DFT results

Crystal  Symmetry  System  Functional  Remark  Result  experimental value
NiAs-type TiSb  -  -  DFT (LDA)  -  volume 21 Å³/atom  volume = 22.91 Å³/atom (diffraction)
LiNbS3  R3c  -  SevenNet-0+D3(BJ) (machine-learned potential)  doubtful: the cell is unstable against strain in DFT  elastic constant C11 64.42 GPa; elastic constant C12 27.25 GPa; elastic constant C13 29.22 GPa; elastic constant C33 75.47 GPa; elastic constant C44 -9.55 GPa  -
monoclinic MoReS2Se2  Cm  -  PBE+D3(BJ)  -  lattice constant a 25.46 Å; lattice constant b 3.171 Å; lattice constant c 5.542 Å; density 7.652 g/cm³; mean distance to the nearest neighbour 2.426 Å; β of the conventional cell 102.1 °  -
orthorhombic Ga4PAs3  Amm2  biaxially strained by +1.5% in the (001) plane  DFT (LDA)  -  mean electron effective mass 0.03 m_e  GaP0.25As0.75 (alloy, F-43m): electron mass = 0.15 m_e (5.7e+18 carriers per cm³, 300 K, n-type, reflectivity and Faraday rotation)
orthorhombic AgAuSn8  C222  -  PW91  -  volume 27 Å³/atom  -
Zr2Nb3N5  P-6m2  -  DFT-PBE  -  calculated band gap 0.0 eV  -
monoclinic Pt2GeSi  P2_1/m  -  DFT-PBE  -  formation energy -0.6 eV/atom  -
tetragonal TlGaTe2  I4/mcm  uniaxially strained by -4.5% along [001]  DFT (LDA)  without LO-TO splitting  highest zone-center phonon frequency 234 cm-1  -
trigonal In2PSb  P3m1  ordering with P3m1 symmetry, 38% of pairs unlike  PET-OMat-S (machine-learned potential)  -  formation energy -0.1 eV/atom  -
tetragonal PtCoNi6  P4/mmm  -  WC  -  density of states within about 0.2 eV of the Fermi level 1.439 states/eV per atom; spin polarisation near the Fermi level -70.53 %; largest spin moment on one atom 1.799 μB  -
tetragonal AgBiGe2P4  I-4  -  DFT-PBE  -  density of states within about 0.2 eV of the Fermi level 0.146 states/eV per atom  -
SiO2  P6422  -  DFT (LDA)  -  calculated smallest direct gap 5.671 eV  SiO2 (P42/mnm): optical gap = 8.75 eV (single crystal, 290 K, optical absorption threshold)
Nb2Si3C4Ge  R3m  -  DFT (LDA)  -  formation energy 0.1 eV/atom  -
cubic LiIn  Pm-3m  -  DFT-PBEsol  -  shear modulus (Hill average) 23.19 GPa; Young's modulus (Hill average) 57.22 GPa; elastic constant C11 49.14 GPa; elastic constant C12 29.12 GPa; elastic constant C44 40.25 GPa; Poisson's ratio (Hill average) 0.234  -
La3MnNi3  Cmcm  -  DFT-PBE  -  net magnetic moment 0.0 μB/atom  -
BiSbSeTe2  -  two-dimensional structure  HSEsol  -  calculated smallest direct gap 1.394 eV  -